DFT results

DFT-PBEsol run on dhcp palladium, -0.8% strain applied along the [11-20] axis finished: volume = 15 Å³ per atom [expt.: unstrained Pd (Fm-3m): volume 14.71 Å³/atom (diffraction)]
DFT (LDA) run on ordered BaS0.5Se0.5 [P4/mmm, No. 123] finished: calculated band gap = 1.8 eV
DFT (LDA) run on Cs2SiClBr5 [I4mm, No. 107] finished: volume = 30 Å³ per atom
hybrid DFT (HSE06) run on Zr4CN [Cmmm, No. 65] finished: formation energy = -1.0 eV per atom
DFT-PBEsol run on K4H2ClBr [P2/m], at 2 GPa (remark: without LO-TO splitting) finished: highest zone-center phonon frequency = 691 cm⁻¹
PET-OMat-S (machine-learned potential) run on Hf2V2C3N [Pmmm] finished: bulk modulus = 246 GPa
DFT-PBEsol run on ordered Ba0.5Sr0.5FeS3 [Fm-3m, No. 225] finished: volume = 19 Å³ per atom
DFT (r2SCAN) run on ordered Al0.25Ga0.75P0.5Sb0.5 [Pm, No. 6] finished: calculated band gap = 0.6 eV